Measurements on Ga2O4Zn (Fd-3m) find an electronic permittivity of 3.78 (single crystal, infrared ellipsometry). Ga₂O₄Zn spinel was studied in HSE06+D3, where its high-frequency dielectric constant equals 3.62.
I₄Si (space group No. 205) was studied in revTPSS (remark: it relaxed far from the starting structure), where its theoretical minimum direct band gap equals 3.25 eV.
Experimentally, Al (Fm-3m) has a shear modulus of 26.1 GPa (fcc, polycrystal), a Young's modulus of 71 GPa (in tension), a Poisson's ratio of 0.34 (face-centered cubic), a C11 of 108 GPa (fcc, single crystal, 298 K) and a C12 of 62 GPa (fcc). fcc Al was studied in RPBE, where its aggregate shear modulus equals 29.1 GPa, its isotropic Young's modulus equals 77.5 GPa, its Poisson's ratio (polycrystalline average) equals 0.330, its single-crystal elastic constant C11 equals 110 GPa, its single-crystal elastic constant C12 equals 59.4 GPa and its single-crystal elastic constant C13 equals 59.4 GPa.
Within HSE06+D3, CoLi₃MnNiO₆ (space group No. 5) is found to have a theoretical minimum direct band gap of 3.60 eV.